First-principles data

Crystal & Space group & System & measured & Functional & Volume [Å³ per atom] \\
\hline
orthorhombic ScTi₃C₄ & No. 65 & +1.5% biaxial strain parallel to (010) & - & PBE & 11 \\
tetragonal LuOI & No. 129 & - & volume = 22.80 Å³/atom (293 K, diffraction) & PBE+D3(BJ) & 22 \\
MnAl & Pm-3m & - & - & PBE & 13 \\
tetragonal ordered Si₀.₅Ge₀.₅ & No. 119 & -1.6% biaxial strain parallel to (001) & - & PET-OMAD-S (machine-learned potential) & 21 \\
monoclinic Ti₂WSi₂Ge₄ & No. 5 & +0.8% axial strain in the [010] direction & - & PBEsol & 15 \\
zinc-blende ZnSe & No. 216 & +2.4% axial strain in the [110] direction & unstrained ZnSe (F-43m): volume = 22.76 Å³/atom (diffraction) & MACE-MPA-0 (machine-learned potential) & 24 \\
monoclinic ordered Al₁.₅Ga₀.₅O₃ & No. 8 & -3% biaxial strain parallel to (010) & - & PET-MAD-S 1.6 (machine-learned potential) & 9 \\
Sc2In2AlN5 & R3m & - & - & LDA & 11 \\